| crystal | space group | theory | result | experiment |
|---|---|---|---|---|
| MoTi | Cmmm | PET-OMat-S (machine-learned potential) | GH 29.16 GPa; VRH Young's modulus 82.76 GPa | - |
| Al2Ga3InN6 | P-4m2 | PBE | GH 93.87 GPa; VRH Young's modulus 237.6 GPa; single-crystal elastic constant C11 326.2 GPa; single-crystal elastic constant C12 48.87 GPa; single-crystal elastic constant C13 132.4 GPa | - |
| Au3LiO2 | R-3m | SevenNet-l3i5 (machine-learned potential) | GH 9.56 GPa; VRH Young's modulus 27.30 GPa; single-crystal elastic constant C11 80.17 GPa; single-crystal elastic constant C12 56.53 GPa; single-crystal elastic constant C13 55.92 GPa; single-crystal elastic constant C33 73.44 GPa | - |
| Fe3Si | Pm-3m | PET-OMat-S (machine-learned potential) | GH 69.59 GPa; VRH Young's modulus 185.6 GPa; single-crystal elastic constant C11 230.7 GPa; single-crystal elastic constant C12 162.8 GPa; single-crystal elastic constant C44 112.2 GPa; Hill-averaged Poisson ratio 0.333 | Fe3Si (Fm-3m): shear modulus 88 GPa (experimental value quoted from Rausch and Kayser), Young's modulus 200 GPa (polycrystal, 293 K, flexural resonance) |